According to SevenNet-l3i5+D3(BJ) (machine-learned potential), LiOH (P4/nmm) has an atomic volume of 8.4 Å3/atom. Measurements on it find a volume of 9.08 Å³/atom (diffraction).
According to r²SCAN+D4, CdHg3STe3 (Pmm2) has an atomic volume of 32.5 Å3/atom.
At the MACE-MPA-0 (machine-learned potential) level, B2 MnNi shows an atomic volume of 12.6 Å3/atom. As measured, it has a volume of 13.23 Å³/atom (diffraction).
According to PET-MAD-S 1.6 (machine-learned potential), monoclinic Ga2NAs (C2/m) has an atomic volume of 16.8 Å3/atom.
At the MACE-MPA-0 (machine-learned potential) level, rhombohedral ordered GeTe0.25Se0.75 (R3m) shows an atomic volume of 25.0 Å3/atom.
According to MACE-MPA-0+D3(BJ) (machine-learned potential), MgSiO3 (C2/m) has an atomic volume of 9.2 Å3/atom. In experiments on MgSiO3 (Pbca), the volume is 10.41 Å³/atom (diffraction).
At the DFT-PBE level, orthorhombic Pb4SSeTe2 (Pmm2) shows an atomic volume of 31.9 Å3/atom.
According to PBE+U, orthorhombic calcium titanium oxide CaTiO3 (Imma) has an atomic volume of 11.7 Å3/atom. In the lab, CaTiO3 (Pnma) shows a volume of 11.18 Å³/atom (diffraction).
At the SevenNet-l3i5 (machine-learned potential) level, orthorhombic scandium niobium silicide ScNbSi4 (Amm2) shows an atomic volume of 15.9 Å3/atom.
At the MACE-MPA-0 (machine-learned potential) level, monoclinic AuAl intermetallic (P21/m) (remark: doubtful) shows an atomic volume of 17.5 Å3/atom.
At the DFT (r2SCAN) level, Hf2CSi (Pmc21) shows an atomic volume of 14.1 Å3/atom.
According to PBE+D3(BJ), In2SSe (Cm) has an atomic volume of 27.8 Å3/atom.
At the PET-MAD-S 1.6+D3(BJ) (machine-learned potential) level, monoclinic Bi2Sb2SSe5 (C2/m) shows an atomic volume of 27.4 Å3/atom.
According to DFT-PBEsol, HfSnO4 (Pmn21) has an atomic volume of 12.3 Å3/atom.
According to DFT (LDA), orthorhombic In3PAs2 (Imm2) has an atomic volume of 26.3 Å3/atom.
According to DFT-PBE, tetragonal BiCuOTe (P4/nmm) has an atomic volume of 20.1 Å3/atom.
At the GFN1-xTB (tight binding) level, orthorhombic NbW6 intermetallic (Fmmm) shows an atomic volume of 16.9 Å3/atom.
At the DFT-PBEsol level, monoclinic strontium calcium tin germanide Sr4Ca4Sn3Ge (Pm) shows an atomic volume of 32.8 Å3/atom.
According to DFT-PBEsol, HfZrNb2W2 (Pmma) has an atomic volume of 18.7 Å3/atom.
According to PET-OMat-S (machine-learned potential), orthorhombic cobalt nickel silicide CoNiSi2 (Pmm2) has an atomic volume of 11.4 Å3/atom.
At the DFT-PBEsol level, monoclinic barium lanthanum hafnium oxide BaLa2HfO6 (P21/c) shows an atomic volume of 16.2 Å3/atom.
According to DFT (r2SCAN), monoclinic BAl3P4 (Cc) has an atomic volume of 18.1 Å3/atom.
At the DFT-PBEsol level, monoclinic HfY2GeO7 (Cm) shows an atomic volume of 14.9 Å3/atom.
At the DFT-PBE level, tetragonal ordered Si0.75Ge0.25 (P-4m2) shows an atomic volume of 21.1 Å3/atom.
At the DFT-PBE level, trigonal ordered GaP0.5As0.5 (P3m1) shows an atomic volume of 22.2 Å3/atom.
At the DFT (LDA) level, monoclinic ZrO2 shows an atomic volume of 11.4 Å3/atom. When ZrO2 (P21/c) is measured, the volume is 11.73 Å³/atom (298 K, diffraction).
According to DFT (r2SCAN), monoclinic Nb2Ta4AsPC4 (Cm) has an atomic volume of 14.2 Å3/atom.
According to DFT-PBEsol, hexagonal ordered NiP0.5As0.5 (P-6m2) has an atomic volume of 13.0 Å3/atom.
According to Stillinger-Weber (force field), monoclinic cadmium mercury zinc sulfide Cd2HgZn5S8 (Pm) has an atomic volume of 21.6 Å3/atom.
At the non-SCC DFTB (tight binding) level, Si2C (Imm2) (remark: doubtful: it relaxed to a cell whose proportions differ from the given one's by over 8%) shows an atomic volume of 14.6 Å3/atom.
At the DFT-PBEsol level, Ga3Al3As2N4 (Cm) shows an atomic volume of 13.9 Å3/atom.
According to DFT (LDA), cubic SnMg4SiO8 (F-43m) has an atomic volume of 10.2 Å3/atom.